Computed values

formula & space group & system & method & remark & result & experiment \\
\hline
Ga3AsSb2(0 1 0) surface & #44 & film 19.3 angstroms in thickness & LDA & doubtful: it includes the strain energy of another functional's geometry & surface energy per unit area 0.65 J/m² & - \\
NbTaLi2O6 & #5 & - & SevenNet-0 (machine-learned potential) & - & max. Γ phonon freq. (computed cell) 732.3 cm⁻¹ & - \\
rock-salt CdS(0 0 1) surface & #225 & film 13.5 angstroms in thickness & PBEsol & - & surface energy per unit area 0.39 J/m² & - \\
fcc Au & - & - & PBEsol & - & volume 17.0 A^3/atom & volume 16.96 Å³/atom (diffraction) \\
RbCsTeSe4 & #8 & neutral point defect Te_Se (site 1 of 2), calculated in a cell of 28 atoms & r2SCAN & - & average nearest-neighbor outward relaxation at the defect site 0.062 angstrom; largest displacement magnitude among host-lattice atoms 0.137 angstrom & - \\
Zn2MgCdSe2Te2 & #35 & neutral point defect Mg_Zn, relative to the pure elements, supercell of 32 atoms & revPBE & doubtful: it includes the strain energy of another functional's geometry & defect formation energy -0.92 eV & - \\
NiMnCu2As2 & #11 & point defect Sb_As (9-fold site), Sb doping level: 12.5% & LDA & - & electronic density of states near the Fermi level (within about 0.4 eV) 0.484 states/eV per atom; spin polarisation in the vicinity of the Fermi level 4.16 %; net spin magnetic moment per cell 13.95 μB; maximum spin magnetic moment on a single atom 3.818 μB & - \\
MoW2ReO12 & #99 & - & MACE-MPA-0 (machine-learned potential) & - & max. Γ phonon freq. (computed cell) 977.0 cm⁻¹ & - \\
tetragonal InTe(1 0 1) surface & - & film 11.0 angstroms in thickness & LDA & - & electron affinity (EA) 4.50 eV & - \\
Pt4PdSr & #187 & - & MACE-MPA-0 (machine-learned potential) & - & E_f -0.53 eV/atom & - \\
In3Lu(1 1 1) surface & #221 & film 5.2 angstroms in thickness & PBEsol & - & mean nearest-neighbour (NN) spacing 3.012 angstrom; slab thickness between the outermost nuclei 2.871 angstrom; shortest interatomic distance 2.996 angstrom & - \\
Ga2SbAs & #99 & 2D sheet, 3 ML & LDA & doubtful & work function 5.22 eV & - \\